Task: estimate the r2SCAN+SOC result for the (010) surface plane of Zr$_3$S (Cmcm) (15.0 Å film) (remark: doubtful: it includes the strain energy of another functional's geometry).
Answer: surface energy σ 1.88 J/m²

Task: estimate the HSE06 hybrid DFT result for LuAG (Lu$_3$Al$_5$O$_{12}$).
Answer: formation energy -3.40 eV/atom

Task: estimate the r2SCAN+D3(BJ) result for the (001) surface of UWC2 (Pnma) (16.5 Å film).
Answer: theoretical band gap 0.00 eV

Task: estimate the DFT (PBEsol) result for a (001) film of Hf2O (about 8 Å thick, with Zr for the outermost Hf).
Answer: nearest-neighbor distance averaged over all atoms 2.171 Å, geometric thickness (center to center of the outermost atoms) 6.059 Å and shortest interatomic distance between a substituted site and the remainder of the film 2.121 Å

Task: estimate the HSE06 hybrid DFT result for a mercury substitutional on silver in AgZnGaS$_3$ (Cm) (1 in 6).
Answer: theoretical largest E$_g$ near the Fermi energy 1.492 eV and theoretical HOMO-LUMO gap 0.000 eV

Task: estimate the SevenNet-l3i5 (machine-learned potential) result for a neutral gallium antisite on the iridium site (site 2 of 3) in Y$_2$Ir$_4$GaGe$_3$ (P$\bar{4}$m2) (30-atom cell, from the pure elements).
Answer: formation energy 1.13 eV

Q: What does DFT (PBEsol) give for Ir$_4$Ni$_5$ (I4/mmm)?
A: The electronic DOS in a window of about ±0.2 eV centered on the Fermi energy is 1.542 states/eV per atom.

Q: What does HSE06 hybrid DFT give for a zirconium substitutional on scandium in Sc$_2$Ru$_3$Ni (R$\bar{3}$m) (1 in 8)?
A: The electronic DOS in a window of about ±0.4 eV centered on the Fermi energy is 0.466 states/eV per atom.

Q: What does r2SCAN meta-GGA give for a neutral Cu vacancy in Mo5CuAl2 (P-4m2) (32-atom cell)?
A: The electronic DOS in a window of about ±0.4 eV centered on the Fermi energy is 0.582 states/eV per atom.

Q: What does DFT (PBEsol) give for a palladium substitutional on cobalt (site 1 of 5) in FeCo$_4$ (P$\bar{6}$m2) (4.17% Pd)?
A: The a-axis lattice constant is 2.470 Å, the c-axis length is 20.15 Å, the mean distance between the dopant and its 12 nearest neighbours is 2.506 Å and the volume change per atom is 2.757 %.

Task: estimate the PET-OMAD-S (machine-learned potential) result for a neutral Ga-on-Pd antisite in PdGa4Al (I4/mcm) (24-atom cell, from the pure elements).
Answer: formation energy 2.39 eV

Q: What does DFT (PBEsol) give for a gallium substitutional on silicon (site 3 of 3) in Sr$_2$MnPt$_3$Si$_4$ (P$\bar{4}$m2) (25% Ga)?
A: The electronic DOS in a window of about ±0.4 eV centered on the Fermi energy is 0.545 states/eV per atom, the spin polarization P close to the Fermi level is -9.93 %, the total spin moment m$_s$ of the cell is 2.527 μB and the maximum local spin moment is 2.853 μB.

Q: What does HISS+SOC give for Al substituting for In (next to 4 Po) in AgIn2Po3At (P1) (1 in 8) (remark: doubtful)?
A: The theoretical HOMO-LUMO gap is 0.165 eV.

Task: estimate the mBEEF result for monoclinic CsSnCl3 (P21/c).
Answer: theoretical lowest direct band-gap energy E$_{dir}$ 2.916 eV
Measurements on CsSnCl3 (P21/c) find an optical gap of 3.33 eV (at room temperature, by UV-visible absorption spectroscopy, on a powder).

Task: estimate the r2SCAN-L result for the (110) surface plane of Mg$_3$Pd$_3$Ga$_2$ (Cmcm) (7.7 Å film).
Answer: workfunction 3.85 eV

Q: What does DD-PBE0 give for a rhenium substitutional on manganese in baryte-type CsMnO$_4$ (1 in 4)?
A: The theoretical largest E$_g$ near the Fermi energy is 5.785 eV and the theoretical HOMO-LUMO gap is 5.785 eV.